First-principles data

Crystal	Space group	System	Functional	Result	observed
Na3As-type Na₃Sb	-	-	revPBE	lattice parameter a 5.446 Å; c-axis lattice parameter 9.691 Å	a = 5.36, c = 9.5 Å (α, hexagonal)
tetragonal Hf₃Si₂	#127	-	B3LYP	lattice parameter a 7.053 Å; c-axis lattice parameter 3.722 Å	a = 7 Å (U3Si2 type)
monoclinic Cr₂K₃P₃S₁₂	#14	structure relaxed with r2SCAN+rVV10	r2SCANh	calculated min. direct gap 2.98 eV	-
tetragonal CoSb₂O₆	#136	-	r2SCAN+rVV10	local spin moment on Co 2.56 μ_B	ordered moment = 3.3 μB (powder, for Co, neutron diffraction)
Bi2MnTe4	R-3m	-	r2SCAN+rVV10	bulk modulus B_0 32 GPa	-
trigonal Cs₃Sb₂Br₉	#164	-	vdW-DF2	enthalpy of formation -1.27 eV atom⁻¹	-
GaMo4S8	F-43m	-	LAK	V/N 18.9 A^3/atom	volume = 17.77 Å³/atom (diffraction)
hP12-WB₂	#194	-	r2SCAN0	isotropic shear modulus 274 GPa; isotropic Young's modulus 654 GPa; isotropic transverse contraction ratio 0.196; elastic constant C11 686 GPa; elastic constant C12 148 GPa; elastic constant C13 185 GPa	-